Calculated properties

DFT-PBEsol predicts that Y₂TeH₄ (R3̄m) has a C13 of 31.19 GPa, a C33 of 172.4 GPa, a C44 of 47.23 GPa, a polycrystalline Poisson's ratio ν (Hill average) of 0.209, an isotropic aggregate VP of 5.363 km s⁻¹ and a vt (polycrystal) of 3.253 km s⁻¹.

vdW-DF-cx gives LiAgIn₂Se₃Te (P1) a directionally averaged hole effective mass (harmonic mean) of 0.268 mₑ.

optB88-vdW gives CsKYInCl6 (R3) an E_f of -2.21 eV per atom.

PET-OMat-S (machine-learned potential) predicts that 2H-YCuO2 (P63/mmc) (+1.6% uniaxial strain along [0001]) has a mean atomic volume of 15.6 Å3/atom.

hybrid DFT (HSE06) predicts that CuAu-I-type PtMn (-0.8% uniaxial strain along [001]) has a mean atomic volume of 15.2 Å3/atom. As measured, unstrained PtMn (P4/mmm) has a volume of 14.66 Å³/atom (diffraction).

PET-OMat-S (machine-learned potential) predicts that Sr₂CoAuN (P4/mmm) (remark: without LO-TO splitting) has a highest phonon wavenumber at q = 0 (without LO–TO splitting) of 737 cm^-1.

DFT (r2SCAN) predicts that B₅N₃PAs (Imm2) (at 4 GPa) has a maximum first-shell bond length around boron of 1.927 Å and a volume change of -1.530 %.

DFT (r2SCAN) predicts that Pd₄Ga (Cmmm) (on the lattice of Pd4Si) (remark: without LO-TO splitting) has a highest phonon wavenumber at q = 0 (without LO–TO splitting) of 265 cm^-1.

r2SCAN+D3(BJ) gives LaPtI (P3̄m1) (+2.25% biaxial strain in the (0001) plane, other dimensions held) a strain energy of 8.526 meV atom⁻¹ and a mean biaxial stress (tension positive) of 1.817 GPa.

PET-OMAD-S (machine-learned potential) predicts that ScHfSnN (P3̄m1) has a Hill shear modulus of 65.07 GPa, a VRH Young's modulus of 166.4 GPa, a C11 of 203.9 GPa, a C12 of 74.75 GPa, a C13 of 91.44 GPa and a C33 of 205.3 GPa.

hybrid DFT (HSE06) predicts that Nb2W5 (R-3m) (+0.5% biaxial strain in the (0001) plane) (remark: doubtful: differences from other cells or methods may come from unequal k-meshes, smearings or other settings) has a lowest optical-branch frequency at the BZ center (negative for an imaginary mode) of 145.7 cm^-1.

Stillinger-Weber (force field) gives ordered ZnS₀.₂Te₀.₈ (R3m) (+3.38% shear strain between [11-20] and [0001]) (remark: without LO-TO splitting) a highest phonon wavenumber at q = 0 (without LO–TO splitting) of 400 cm^-1.

hybrid DFT (HSE06) gives SrNb2Si2C (P4/mmm) an E_f of -0.47 eV per atom.

DD-RSH-CAM predicts that ordered Sc₀.₅In₀.₅N (R3̄m) (+1.6% biaxial strain in the (0001) plane) has a theoretical minimum direct band gap of 3.190 eV.

DFT (r2SCAN) gives ScRhZn₄ (F4̄3m) an E_f of -0.54 eV per atom.

RS-DDH predicts that wurtzite Si₀.₅Ge₀.₅ (+3.6% shear strain between [11-20] and [0001]) has a theoretical E_gap of 0.75 eV. When Si0.5Ge0.5 (alloy, amorphous) is measured, the optical gap is 1.45 eV (film, hydrogenated a-Si,Ge:H, about 50 at.% Ge, glow discharge, Tauc plot).

r2SCAN+rVV10 gives NiAu₅Sn₆ (R3̄) (remark: doubtful) a mixing energy relative to AuSn and NiSn in the P63/mmc structure of 10.22 meV atom⁻¹.

DFT (r2SCAN) predicts that ordered Ba₀.₂₅Sr₀.₇₅Al₂ (P3m1) (on the lattice of BaCa3Al8) has a theoretical E_gap of 0.00 eV.

MACE-MPA-0 (machine-learned potential) gives RbAgH₂I₄ (I222) (remark: without LO-TO splitting) a highest phonon wavenumber at q = 0 (without LO–TO splitting) of 932 cm^-1.

DFT-PBEsol gives Na₂LaBiSe₄ (P2/m) a mean atomic volume of 27.0 Å3/atom.

SevenNet-l3i5 (machine-learned potential) gives AlGa3C2O2 (Fmm2) a vt (polycrystal) of 3.618 km s⁻¹ and a Debye temperature derived from elastic moduli of 521.3 K.

DFT (LDA) predicts that elemental silicon (Si) (Ia3̄) (-1% biaxial strain in the (111) plane) has a strain energy of 2.309 meV atom⁻¹ and a mean biaxial stress (tension positive) of -2.052 GPa.

DFT-PBEsol predicts that Sc₆AlN₇ (Immm) (-0.8% biaxial strain in the (001) plane) has a mean atomic volume of 10.6 Å3/atom.

DFT (r2SCAN) gives BeZnGeSiAs₄ (I4̄) an E_f of -0.26 eV per atom.

DFT-PBEsol gives ordered Mg₀.₂Hg₀.₈S₀.₂Te₀.₈ (Imm2) (-1% uniaxial strain along [001]) (remark: without LO-TO splitting) a highest phonon wavenumber at q = 0 (without LO–TO splitting) of 314 cm^-1.

PET-MAD-S 1.6+D3(BJ) (machine-learned potential) predicts that Ga₇AlAs₇Bi (R3m) has a mean atomic volume of 23.5 Å3/atom.

DFT (r2SCAN) gives SrMg₂Bi₂ (P3̄m1) a K0 of 37 GPa.

rVV10 gives ordered Hf₀.₅Zr₀.₅STe (P3̄m1) a density ρ of 6.074 g/cm^3, a mean distance to the closest neighbouring atom of 2.755 Å, a lattice parameter along the a axis of 3.827 Å, a c-axis length of 12.70 Å and an average Zr-site bond length (6 nearest neighbors) of 2.621 Å.

SCAN+rVV10 predicts that SnPbSi₂ (R3m) has a theoretical E_gap of 0.00 eV.

DFT-PBEsol gives ordered Mg₀.₂₅Zn₀.₇₅ZrRh (I4mm) (-2.4% uniaxial strain along [001]) a mean atomic volume of 16.2 Å3/atom.

hybrid DFT (HSE06) gives Ca4N4SeS (C2) an E_f of -1.06 eV per atom.

DFT (r2SCAN) predicts that ordered PtAl₀.₂₅Ga₀.₇₅Ge (P4̄3m) has a DOS within ~0.4 eV of EF of 0.292 states/eV per atom and a mixing energy relative to PtAlGe and PtGaGe in the F4̄3m structure of 0.258 meV atom⁻¹.